DFT results

HSE06 run on Sb2Te3 (space group #166), 2D sheet, 2L finished: EA = 4.2 eV
SevenNet-0 (machine-learned potential) run on Sr2CuWO6 (space group I4/m) finished: mean atomic volume = 13 Å³ per atom; vs lab value: volume = 12.40 Å³/atom (diffraction)
GFN1-xTB (tight binding) run on B8P3N5 (space group #8) finished: electron band mass = 0.97 m₀
vdW-DF-C09 run on OsO2 (space group #136), H_O defect, 1 out of 16 finished: D(E) averaged from about 0.4 eV below to about 0.4 eV above E_F = 0.556 states/eV per atom
PBE run on B2 CoAl (space group Pm-3m), (110) surface, 10.0 Å film finished: D(E) averaged from about 0.2 eV below to about 0.2 eV above E_F = 0.587 states/eV per atom
PBEsol run on ordered Ga0.25Al0.75N (space group #8) finished: closest atom–atom distance = 1.885 Å
PBEsol run on KCuBi2O6 (space group #155) finished: net magnetization = 0.0 μB per atom
PBEsol run on TiTaSi4 (space group #13), (010) facet, 8.6 Å thick film finished: average nearest-neighbor distance = 2.543 Å, height difference between the highest and lowest nuclei in the film = 6.580 Å, closest atom–atom distance = 2.516 Å
r2SCAN run on rock-salt HfC (space group #225), (110) facet, 9.8 Å thick film finished: D(E) averaged from about 0.2 eV below to about 0.2 eV above E_F = 0.281 states/eV per atom
revPBE run on LiC (space group Immm), B substituting for C, under -1.5% of biaxial strain in the (100) plane, 1 in 16 finished: calculated maximum bandgap in the neighbourhood of the Fermi energy = 1.753 eV, calculated ε(lowest unoccupied) − ε(highest occupied) = 0.863 eV
r2SCAN run on Li2AuNiO4 (space group #119), (100) facet, 10.8 Å thick film (remark: doubtful: it includes the strain energy of another functional's geometry) finished: surface energy γ = 0.4 J m⁻²
PBE run on Si2CGe (space group #156), B_C defect (site 2 of 2), with 25% boron finished: a = 3.474 Å, lattice parameter c = 12.00 Å, avg. dopant–NN distance (4 neighbors) = 2.047 Å, relative change in volume per atom = 1.073 %
PBEsol run on Ti4CoAlN2 (space group P-6m2), (11-20) surface, 5.9 Å film finished: surface energy γ = 2.3 J m⁻²
PBEsol run on Ga5AlPN2As3 (space group #6) finished: bulk elastic modulus = 91 GPa
PBE run on LaNiSi2 (space group #63), (001) facet, 6.2 Å thick film finished: workfunction = 3.8 eV
LDA run on SnGe2SeTe2 (space group #156) finished: lowest optical phonon frequency at Γ (imaginary shown as negative) = 62.07 cm⁻¹
PBE run on NiSi2 (space group #140), +0.8% biaxial strain in the (001) plane finished: D(E) averaged from about 0.4 eV below to about 0.4 eV above E_F = 0.313 states/eV per atom
PBEsol run on TiCo2NiSi5 (space group Imm2), neutral B interstitial, 36-atom cell finished: D(E) averaged from about 0.4 eV below to about 0.4 eV above E_F = 0.371 states/eV per atom
PBE run on KPt2Se3 (space group #166), Au_Pt defect (6-fold site), 1 out of 8 finished: a = 7.601 Å, lattice parameter c = 19.44 Å, avg. dopant–NN distance (6 neighbors) = 2.665 Å, relative change in volume per atom = 0.541 %
r2SCAN run on ordered Ga0.5Al0.5 (space group #12), (100) facet, 18.9 Å thick film (remark: doubtful: the k-mesh, or the interpolation on it, may be too coarse) finished: D(E) averaged from about 0.2 eV below to about 0.2 eV above E_F = 0.345 states/eV per atom
PBEsol run on MgZnO2 (space group P3m1) finished: a = 3.266 Å, lattice parameter c = 5.125 Å, D_calc = 4.269 g cm⁻³, average nearest-neighbor distance = 1.972 Å, closest atom–atom distance = 1.964 Å
PBEsol run on ordered Mg0.25Cd0.25Zn0.5Te (space group #8) finished: polycrystalline transverse sound velocity = 1.809 km s⁻¹, θ_D from the mean sound velocity = 192.7 K
PBEsol run on FeB-type HfSi, (100) facet, 6.8 Å thick film finished: surface energy γ = 2.7 J m⁻²
PBE+rVV10L run on ordered SnS0.5Se0.5 (space group #11), 2D sheet, 1L nanosheet finished: calculated electronic band gap = 0.9 eV
PBEsol run on SiGe2 (space group #20) finished: mean atomic volume = 19 Å³ per atom
PBEsol run on ordered Hg0.5Cd0.5S0.5Te0.5 (space group #156), (11-20) facet, 4.4 Å thick film finished: EA = 3.7 eV
SevenNet-l3i5 (machine-learned potential) run on CoB (space group #63) finished: formation energy per atom = -0.4 eV atom⁻¹
optB86b-vdW run on WPb2 (space group #180), (0001) facet, 10.2 Å thick film finished: D(E) averaged from about 0.2 eV below to about 0.2 eV above E_F = 0.954 states/eV per atom
PBEsol run on TiNiGe (space group #62), (001) facet, 10.6 Å thick film finished: average nearest-neighbor distance = 2.425 Å, height difference between the highest and lowest nuclei in the film = 9.250 Å, closest atom–atom distance = 2.310 Å
LDA run on Ca2Zn2S3Se (space group P3m1) finished: calculated electronic band gap = 1.4 eV
PBEsol run on ordered WGe0.5Si1.5 (space group #38), (010) facet, 9.1 Å thick film (remark: doubtful) finished: D(E) averaged from about 0.2 eV below to about 0.2 eV above E_F = 0.489 states/eV per atom
r2SCAN+rVV10 run on ordered NiCl1.5Br0.5 (space group #12), 2D sheet, 1L nanosheet finished: net magnetization = 0.7 μB per atom